According to PBEsol+DMFT, Ni2CuS6 [C2/m] (on the lattice of Ni2CuSe6) has a largest lasting magnetic moment of any d shell in the paramagnetic regime of 0.051 Bohr magnetons, a maximum equal-time d-shell moment of 1.115 Bohr magnetons and a quasiparticle mass renormalization of 1.063. According to PET-OMat-S (machine-learned potential), Al₃Fe₄Mn [P4/mmm] has a V/N of 11.6 Å³/atom. According to evGW0@r²SCAN, chalcopyrite ZnSiP2 [I-42d] has a calculated lowest direct band-gap energy E_dir of 2.052 eV. Experimentally, it has a smallest direct gap of 2.98 eV (chalcopyrite, A transition, pseudodirect material). According to GGA-PBEsol, cubic GaMn₃ [Fm-3m] (biaxial ε_∥ = +2%, (111) plane) has a magnetic moment per atom of 0.01 Bohr magnetons per atom. Measurements on GaMn3 (cubic D0_3, Fm-3m) find a saturation moment per atom of 0.133 μB (film, 300 K, on V-buffered MgO, possible atomic disorder). According to SevenNet-l3i5 (machine-learned potential), Cu2NiAl2B2 [Cmmm] has a V/N of 10.7 Å³/atom. According to r²SCAN, Cl₁₂MoRb₂W [R-3m] (biaxial ε_∥ = +4.5%, (0001) plane) has a lattice parameter a of 9.964 Å, a cell length c of 16.92 Å, a ρ of 3.000 g/cc, an average nearest-neighbor distance of 2.469 Å, a minimum distance from Cl to its nearest neighbors of 2.319 Å and a maximum distance from Cl to its first-shell neighbors of 2.358 Å. At the HSE level, AuAl [P21/m] shows a V/N of 17.1 Å³/atom. At the PET-OMat-S (machine-learned potential) level, Pt₂Se₈SnZr [Pm] (remark: doubtful: it includes the strain energy of another functional's geometry) shows an energy relative to the P2/m ordering of -22.84 meV atom⁻¹. At the WC level, Ca₄PdSe₆ [R-3c] shows a calculated band gap of 0.17 eV. According to PET-OMat-S (machine-learned potential), rutile GeO2 [P42/mnm] (-0.5% uniaxial strain along [100]) has a V/N of 9.7 Å³/atom. As measured, unstrained GeO2 (P42/mnm) has a volume of 9.22 Å³/atom (diffraction). At the PET-OMat-S (machine-learned potential) level, Cu₂Ni₃Zn₃ [Immm] shows a lowest ω_opt(Γ) (< 0 if imaginary) of -47.55 cm⁻¹. At the GGA-PBEsol level, Pt3Tl2SeS [R3m] shows a ρ of 12.94 g/cc, an average nearest-neighbor distance of 2.516 Å, a lattice parameter a of 5.842 Å and a mean bond length between the Pt site and its 2 nearest neighbours of 2.393 Å. According to HSE, Ge₃SSe₂ [Amm2] (biaxial ε_∥ = +0.8%, (001) plane) has a calculated band gap of 0.00 eV. According to HSE, CdAuP [P63/mmc] (on the lattice of CaAuP) has a density of states N(E) averaged over approximately E_F ± 0.2 eV of 0.260 states/eV per atom. According to HSE, pentaniobium trisilicide [I4/mcm] (uniaxial strain ε = +1.5% along [100]) has a V/N of 16.0 Å³/atom. When unstrained Nb5Si3 (I4/mcm) is measured, the volume is 15.91 Å³/atom (diffraction). At the vdW-DF3-opt1 level, Mo₂TaTe₈Ti [P-6m2] shows a heat of formation of -0.33 eV per atom. At the GLLB-SC level, elemental nitrogen [P6₃/mmc] (biaxial ε_∥ = +1%, (0001) plane) shows a calculated band gap of 11.13 eV. When N2 (Pa-3) is measured, the optical gap is 8.5 eV (film, 6 K, VUV absorption). At the rev-vdW-DF2 level, h-boron nitride shows a conduction-band effective mass of 0.52 mₑ. According to MACE-MPA-0 (machine-learned potential), Co₂CuNi₂PtSi₆ [Pm] has a heat of formation of -0.32 eV per atom. At the sX-LDA level, GeSe₆Sn₂ [P-3m1] shows a calculated lowest direct band-gap energy E_dir of 0.725 eV. At the HSE12 level, elemental selenium [C2/m] shows a calculated band gap of 0.00 eV. When Se (hexagonal, P3121) is measured, the band gap is 1.74 eV (300 K). At the GGA-PBEsol level, Mg₅S₄Te₂Zn [P3m1] shows a C33 of 77.59 GPa, a C44 of 9.90 GPa, a VRH Poisson's ratio of 0.373, a polycrystalline longitudinal sound velocity of 4.662 km/s, a transverse wave speed c_T in a polycrystalline solid of 2.099 km/s and an elastic Debye temperature θ_D of 240.6 K. At the SevenNet-0 (machine-learned potential) level, O₆SnSr₂Zr [C2/m] (constrained to the Sr₂ZrTiO₆ lattice) shows an incompressibility of 182 GPa. According to HSE, As₂Ba₂CaCd₂MgSb₂ [Cm] has a ρ of 5.333 g/cc, an average nearest-neighbor distance of 2.952 Å, a lattice parameter a of 18.54 Å, a b lattice parameter of 4.508 Å, a cell length c of 7.131 Å and a β (conventional cell) of 90.50 °.